DFT results

We ran HSE06, as a correction to r²SCAN+rVV10 on a (0001)-oriented SrGa$_2$Sb$_2$O$_7$ surface [R32] (remark: about 1.9 eV more on a face of like energy) and found that its IP_HSE06 is 5.23 eV and its electron affinity (EA) from the HSE06 hybrid functional is 0.96 eV.
We ran the study of a defect (r²SCAN, against HSE06's band edges, with one trapped carrier's self-interaction removed) on Li$_{\mathrm{i}}$ in monoclinic InTaO$_4$ and found that its energy of formation of the defect with the Fermi energy at the gap centre, in the growth limit that favours it is -0.24 eV and its ΔE$_f$ of the interstitial (E$_F$ at mid-gap, μ of the pure element) is -2.27 eV.
When the (107) surface of Tc2Al [I4/mmm] is calculated with DFT (r2SCAN), the E$_{vac}$ − E$_F$ is 4.08 eV.
When Ag$_6$MgF$_{12}$ [R$\bar{3}$] is calculated with r²SCAN+rVV10, the volume per atom is 13.8 Å³/atom.
When MgP$_4$O$_6$Cl$_{10}$ [P$\bar{1}$] is calculated with r²SCAN+rVV10, the crystallographic density D$_x$ is 2.13 g/cc, the decomposition energy (negative if stable) is -16 meV/atom and the atomization energy per atom is 3.85 eV per atom. Experimentally, it has a density of 2.04 g/cm³ (single crystal, X-ray density, X-ray diffraction).
We ran HSE06+D3 on Bi2O2(TeO3) [Aem2] and found that its volume per atom is 16.0 Å³/atom. Experimentally, Bi2O2(TeO3) (Aem2) has a volume of 16.48 Å³/atom (diffraction).
When Y$_3$Ni$_6$Ge$_2$ [Im$\bar{3}$m] is calculated with DFT (r2SCAN), the magnetic moment is 0.00 Bohr magnetons per atom.
When a (20$\bar{3}$)-oriented Ba$_{15}$CdO$_4$F$_{24}$ surface [Cm] is calculated with DFT (r2SCAN), the surface energy is 0.39 J m-2.
We ran DFT (r2SCAN) on Cd$_5$OS$_4$ [I$\bar{4}$] and found that its ε$_∞$ (r2SCAN) is 5.71.
When Ta$_4$FeGa [P4/mcc] (species: O2) is calculated with DFT (r2SCAN), the negative of the reaction energy for O$_2$ uptake is 8.74 eV per molecule and the first-step gravimetric O$_2$ capacity is 2.0 %.
We ran DFT (r2SCAN) on sylvanite AgAuTe$_4$ and found that its crystallographic density D$_x$ is 7.66 g/cc, its decomposition energy (negative if stable) is -19 meV/atom, its atomization energy per atom is 2.65 eV per atom and its N(E$_F$) is 0.02 per eV per atom. In the lab, it shows a density of 8.17 g/cm³ (sylvanite, calculated from lattice constants, X-ray cell).
We ran r²SCAN+rVV10 on jadeite (NaAlSi$_2$O$_6$) and found that its formation energy from the elements is -3.06 eV per atom. Experiment gives it a formation enthalpy of -3032.8 kJ/mol, or -3.1432 eV/atom (jadeite, 298 K).